Computed values

BiLaO2Te (I4mm, #107) / PBEsol (remark: without LO-TO splitting) / highest zone-center phonon frequency: 410 cm⁻¹
AuNbTi (P4/nmm, #129) / PBEsol (remark: without LO-TO splitting) / highest zone-center phonon frequency: 249 cm⁻¹
HfSeTe (P3m1, #156), biaxial ε_∥ = +1%, (0001) plane / rVV10 (remark: without LO-TO splitting) / highest zone-center phonon frequency: 187 cm⁻¹
Mn3LiS4F2 (P-3m1, #164), -2% [11-20] uniaxial strain / r²SCAN+rVV10 (remark: without LO-TO splitting) / highest zone-center phonon frequency: 388 cm⁻¹
RbCsTe (P4/nmm, #129), biaxial ε_∥ = +3%, (001) plane / PBEsol (remark: without LO-TO splitting) / highest zone-center phonon frequency: 78 cm⁻¹
ZnHfZr (I4mm, #107) / N12 (remark: without LO-TO splitting) / highest zone-center phonon frequency: 186 cm⁻¹
Sn3SSe3Te2 (P3m1), on the lattice of Pt3SSe3Te2 / rVV10 (remark: without LO-TO splitting) / highest zone-center phonon frequency: 266 cm⁻¹
InCuSe2 (R3m, #160) / PBEsol (remark: without LO-TO splitting) / highest zone-center phonon frequency: 225 cm⁻¹ [lab value: InCuSe2 (I-42d): highest zone-centre phonon = 212 cm⁻¹ (unpolarised far-infrared reflectivity)]
AsPO2F6 (P-1, #2), at 4 gigapascals / HSE06+D3(BJ) (remark: without LO-TO splitting) / highest zone-center phonon frequency: 1234 cm⁻¹
MgHgS2 (R-3m) / r2SCAN (remark: without LO-TO splitting) / highest zone-center phonon frequency: 389 cm⁻¹
ordered Mg0.5Cd0.25Hg0.25Te (P3m1, #156), biaxial ε_∥ = -2%, (0001) plane / PBEsol (remark: without LO-TO splitting) / highest zone-center phonon frequency: 273 cm⁻¹
Sr2H4SeS3 (Cm, #8), uniaxial [001] strain of -3%, laterally clamped / r²SCAN+D3(BJ) (remark: without LO-TO splitting) / highest zone-center phonon frequency: 2684 cm⁻¹
ZnScRbBr6 (P312, #149) / r2SCAN (remark: without LO-TO splitting) / highest zone-center phonon frequency: 262 cm⁻¹
ordered HgSn0.5Si0.5As2 (I-4, #82) / SevenNet-0 (machine-learned potential) (remark: without LO-TO splitting) / highest zone-center phonon frequency: 308 cm⁻¹
HP-Bi2O3, biaxial ε_∥ = +1.6%, (0001) plane / r2SCAN (remark: without LO-TO splitting) / highest zone-center phonon frequency: 563 cm⁻¹
AlAgSiS4 (I-4, #82), biaxial ε_∥ = +1%, (001) plane / N12 (remark: without LO-TO splitting) / highest zone-center phonon frequency: 532 cm⁻¹